First-principles data

According to r2SCAN, CoNi5Ir6 (Immm) has a μ_Co of 2.13 Bohr magnetons. At the r2SCAN level, H2O3PRb (P2_1/c, No. 14) shows a density-of-states mass of conduction electrons of 4.6 m0, an effective DOS Nc (T = 300 K) of 2.5e+20 cm⁻³, an energy difference between the first and second conduction bands of 0.00 eV, a hole effective mass mh* of 20 m0, an effective hole mass for density of states calculations of 17 m0 and a VB effective density of states at 300 K of 1.8e+21 cm⁻³. At the HSE06 level, O13Se3Sr2V2 (P2_1/c, No. 14) shows a calculated minimum direct band gap of 4.04 eV and a calculated electronic band gap Eg with SOC included of 3.99 eV. Experiment gives it a band gap of 2.96 eV (powder, UV-vis diffuse reflectance). According to r2SCAN, F8K2NaPb (P2/m, No. 10) has a calculated E_gap of 2.17 eV. According to r2SCAN shifted to the HSE06 gap, Al8SbAs7 (F-43m) has a refractive index in the long-wavelength limit of 2.89, an electronic part of the relative permittivity (εel) of 8.34, a refractive index n (λ = 589 nm) of 3.17, a photon energy at which the direct absorption coefficient reaches 1 μm⁻¹ of 2.48 eV, a calculated absorption edge offset above Eg of 0.83 eV and a photon energy at which the direct absorption coefficient reaches 10 μm⁻¹ of 3.39 eV. According to r2SCAN, Ag6AsS6Sb (R3, No. 146) has a stiffness coefficient c11 of 53.1 GPa, a stiffness coefficient c12 of 24.4 GPa, a stiffness coefficient c13 of 27.6 GPa, a stiffness coefficient c33 of 31.2 GPa, a stiffness coefficient c44 of 9.4 GPa and a stiffness coefficient c14 of -1.4 GPa. According to r2SCAN, Ba3Pt8Sn (R3m) has a Ba 5d projected DOS at the Fermi level (states/eV per Ba atom) of 0.24, a Pt 5d projected DOS at the Fermi level (states/eV per Pt atom) of 0.43, a Sn 5s projected DOS at the Fermi level (states/eV per Sn atom) of 0.026 and a Sn 5p projected DOS at the Fermi level (states/eV per Sn atom) of 0.80. According to r2SCAN, Al4CuY5 (P4/mmm, No. 123) has a ρλ product along the least favorable axis of 42.9 ×10⁻¹⁶ Ω m². According to r2SCAN, Eu3F4S2 (I4/mmm, No. 139) has a magnetization of 1.44 T and a spin polarization ratio at the Fermi level of 100 %. At the r2SCAN+rVV10 level, CsNaP2Pt (Cmcm, No. 63) shows a principal component of the electric field gradient at the cesium site of -7.43 ×10²¹ V/m², a Cs quadrupolar asymmetry parameter ηQ of 0.51, a magnitude of CQ(Cs) of 0.616 MHz, a Cs NQR frequency ν_NQR (highest line) of 0.128 MHz, a principal component of the electric field gradient at the sodium site of -0.90 ×10²¹ V/m² and a Na quadrupolar asymmetry parameter ηQ of 0.15. According to r2SCAN+rVV10, Rb2LiTaSe4 (Fddd) has a calculated minimum direct band gap of 2.45 eV and a calculated electronic band gap Eg with SOC included of 2.45 eV. According to r2SCAN, HfIn2Sc5 (Pbam, No. 55) has a magnitude of CQ(In) of 6.32 MHz and an In NQR frequency ν_NQR (highest line) of 1.05 MHz. At the r2SCAN+rVV10 level, C20H22N2O10S2Zn (C2/m, No. 12) shows a ΔE_hull of 187 meV atom⁻¹, an atomisation energy per atom of 4.85 eV atom⁻¹ and a crystal density of 1.76 g/cc. According to r2SCAN, La4ZnGa3 (I4/mmm) has an average La Bader charge of 1.20 e, an average Zn Bader charge of -0.94 e and an average Ga Bader charge of -1.29 e. At the HSE06 level, Ca(VO)2(PO4)2·4H2O (P1, No. 1) shows a calculated E_gap of 3.76 eV. According to r2SCAN+U, F8Na2NiPd (Cmmm, No. 65) has an average Na Bader charge of 0.91 e, an average Ni Bader charge of 1.50 e, an average Pd Bader charge of 1.91 e and an average F Bader charge of -0.65 e.